crystal & symmetry & system & method & remark & result & measured \\
\hline
InGa₂AlAs₄ & P4̄m2 & -1.2% uniaxial strain along [100] & GFN1-xTB (tight binding) & - & lowest zone-centre optic mode frequency (negative when imaginary) 29.54 cm-1 & - \\
InPb₂NbO₆ & P4/mmm & - & GGA-PBEsol & - & formation energy -1.8 eV atom⁻¹ & - \\
TaNb3As2P2 & Pmm2 & - & LDA & - & formation energy -0.9 eV atom⁻¹ & - \\
Si2N2O & Cmc21 & -1.2% biaxial strain in the (001) plane & PET-OMat-S (machine-learned potential) & - & average volume per atom 12 A^3/atom & unstrained Si2N2O (Cmc21): volume = 11.81 Å³/atom (diffraction) \\
ordered NaCl₀.₇₅Br₀.₂₅ & I4/mmm & - & PW91 & - & direction-averaged hole mass mh (harmonic mean) 1.786 m₀ & - \\
GeSi₅ & Pm & +2.4% shear strain between [010] and [001] & GGA-PBEsol & doubtful: the gap is so narrow that the bands may be inverted & electron effective mass m* 0.33 m₀ & - \\
LuTaO₄ & I4̄m2 & - & MACE-MPA-0+D3(BJ) (machine-learned potential) & - & stiffness matrix element C44 30.52 GPa; Poisson's ratio (Voigt–Reuss–Hill average) 0.371 & - \\
Ta₂NbCN₂ & Amm2 & - & GGA-PBEsol & - & N(E) within ~0.2 eV of EF 0.236 states/eV per atom & - \\
HfSe2 & - & sheet & WC & - & VBM depth below vacuum 5.7 eV & - \\
NbMnCoAl & F4̄3m & -1.5% biaxial strain in the (001) plane, other dimensions held & GGA-PBEsol & - & lowest zone-centre optic mode frequency (negative when imaginary) 230.7 cm-1 & - \\
pyrochlore Lu2Zr2O7 & Fd-3m & - & SevenNet-0 (machine-learned potential) & - & average volume per atom 13 A^3/atom & - \\
ordered Ge₀.₇₅Si₀.₂₅ & P4̄m2 & - & r²SCAN & - & computed direct band gap 0.892 eV & - \\
RuNiSi₄ & P4/mmm & - & GGA-PBE & - & formation energy -0.3 eV atom⁻¹ & - \\
CdHgZn₂S₄ & P3m1 & at 6 GPa & GGA-PBE & - & average volume per atom 21 A^3/atom & - \\
Al₆P₂As₃Sb & P3m1 & - & PET-OMat-S (machine-learned potential) & - & arithmetic mean of the Voigt and Reuss shear moduli 37.46 GPa; Young's modulus (Voigt–Reuss–Hill average) 96.58 GPa; stiffness matrix element C11 133.0 GPa; stiffness matrix element C12 59.10 GPa; stiffness matrix element C13 42.84 GPa; stiffness matrix element C33 132.6 GPa & - \\
MgZnSi₂O₆ & R3 & - & HSE06@PBE & - & computed band gap 7.0 eV & - \\
ordered AlSe₀.₅S₀.₅ & P3m1 & +1.6% biaxial strain in the (0001) plane, other dimensions held & PBE+D3(BJ) & - & average nearest-neighbor distance 2.399 Å; shortest bond length from Se to its first coordination sphere 2.443 Å; d_max from Se to its first coordination shell 2.444 Å & - \\
GeBi₂Se₂Te₂ & - & ultrathin sheet & PBE+rVV10L & doubtful & EA 5.0 eV & - \\
ordered Cd₀.₆Zn₀.₄S & R3m & - & GGA-PBE & - & electron effective mass m* 0.13 m₀ & - \\
RhAl & P6̄m2 & - & r²SCAN & without LO-TO splitting & maximum zone-center phonon frequency (no LO-TO splitting) 362 cm-1 & - \\
Sr2RuSnO6 & P4/mmm & - & GGA-PBE & - & a-axis lattice constant 4.011 Å; unit-cell edge length c 8.200 Å; mass density 6.181 g/cm3; average nearest-neighbor distance 2.170 Å & - \\
Fe₂CoPt & Cmcm & - & PET-OMat-S (machine-learned potential) & without LO-TO splitting & maximum zone-center phonon frequency (no LO-TO splitting) 266 cm-1 & - \\
InAlPAs & P3m1 & +4.5% uniaxial strain along [11-20] & PET-MAD-S 1.6 (machine-learned potential) & - & average volume per atom 25 A^3/atom & - \\
GeCdZn₄O₆ & R3 & - & LDA & doubtful & electron effective mass m* 2.00 m₀ & - \\